Computed values

Calculations on ordered Cd0.5Zn0.5Cl2 (space group P2/c) with r2SCAN+rVV10 yield a cell volume per atom of 22.9 Å³/atom.
With r2SCAN+U, we obtain for NbV3O8 (space group Cm) a cell volume per atom of 12.2 Å³/atom.
Calculations on Ir3Si (space group P4/mmm) with r²SCAN yield a cell volume per atom of 13.7 Å³/atom.
With r2SCAN+D4, we obtain for Sb2TeSe2 (space group R-3m) a cell volume per atom of 29.3 Å³/atom. In the lab, Sb2TeSe2 (R3m) shows a volume of 28.79 Å³/atom (diffraction).
Calculations on gersdorffite-P213 (nickel arsenic sulfide) with r²SCAN yield a cell volume per atom of 15.2 Å³/atom. In experiments on it, the volume is 15.28 Å³/atom (diffraction).
Calculations on Y2ThSi3 (space group Cmcm) with r²SCAN yield a cell volume per atom of 22.7 Å³/atom.
Calculations on Y2O3 (space group Pbcn) with r²SCAN yield a cell volume per atom of 14.1 Å³/atom. As measured, Y2O3 (Ia-3) has a volume of 15.07 Å³/atom (298 K, diffraction).
With HSEsol, we obtain for Cs2TeO4 (cesium tellurate) (space group Pnma) a cell volume per atom of 23.3 Å³/atom.
With r2SCAN+rVV10, we obtain for Sr2TeBr2 (space group P-3m1) a cell volume per atom of 34.9 Å³/atom.
Calculations on wurtzite copper(I) iodide (space group P63mc) with r2SCAN+D3 yield a cell volume per atom of 26.7 Å³/atom. Measurements on it find a volume of 28.51 Å³/atom (diffraction).
With r²SCAN, we obtain for Sr2VWO6 (space group I4/m) a cell volume per atom of 12.3 Å³/atom.
Calculations on LuSbO4 (space group P2/c) with r2SCAN+rVV10 yield a cell volume per atom of 12.2 Å³/atom.
Calculations on CaBe2(BO3)2 (space group P-1) with r2SCAN+rVV10 yield a cell volume per atom of 9.4 Å³/atom.
With r2SCAN+rVV10, we obtain for V2TeO6 (space group C2/c) a cell volume per atom of 11.7 Å³/atom.
With r2SCAN+rVV10, we obtain for MoP3S2 (space group P-3m1) a cell volume per atom of 19.6 Å³/atom.
With r²SCAN, we obtain for CoCr5S8 (space group I-4m2) a cell volume per atom of 17.7 Å³/atom.
With r²SCAN, we obtain for Ti3BeC (space group Pm-3m) a cell volume per atom of 13.8 Å³/atom.
Calculations on LiCr(CO3)2 (space group R-3) with r2SCAN+U yield a cell volume per atom of 9.0 Å³/atom.
With r²SCAN, we obtain for YPd3S4 (space group Pm-3n) (ISPIN = 1) a cell volume per atom of 18.6 Å³/atom.
Calculations on Ba2Pb(OH)6 (space group R-3) with r2SCAN+rVV10 yield a cell volume per atom of 12.1 Å³/atom.
With r2SCAN+rVV10, we obtain for AcTh2PS4 (space group P212121) a cell volume per atom of 24.4 Å³/atom.
Calculations on Tl2MnSnTe4 (space group I-42m) with r2SCAN+rVV10 yield a cell volume per atom of 32.1 Å³/atom. Experimentally, it has a volume of 31.72 Å³/atom (175 K, diffraction).
Calculations on NaZnPO4 (sodium zinc phosphate) (space group P21/c) with r²SCAN yield a cell volume per atom of 11.9 Å³/atom. Measurements on it find a volume of 12.75 Å³/atom (diffraction).
With r²SCAN, we obtain for Li2BaPb (space group Fm-3m) a cell volume per atom of 26.5 Å³/atom.
With r2SCAN+rVV10, we obtain for U(BH4)4 (space group I422) a cell volume per atom of 6.9 Å³/atom.
Calculations on Cu2HfCl4F2 (space group Fmmm) with r²SCAN yield a cell volume per atom of 24.2 Å³/atom.
With r2SCAN+U, we obtain for FeAl3O6 (space group R3) a cell volume per atom of 8.9 Å³/atom.
Calculations on Na2AgPbF8 (space group P4) with r²SCAN yield a cell volume per atom of 13.0 Å³/atom.
With r²SCAN, we obtain for Ru2SiSe4 (space group Fd-3m) a cell volume per atom of 20.1 Å³/atom.
Calculations on Ce4Ni3Pt (space group Pmm2) with r²SCAN yield a cell volume per atom of 21.7 Å³/atom.
Calculations on Cs2RbCaCl5 (space group Pmc21) (no spin) with r2SCAN+rVV10 yield a cell volume per atom of 36.4 Å³/atom.
With r²SCAN, we obtain for La8Sb3I8 (space group P-3m1) a cell volume per atom of 41.8 Å³/atom.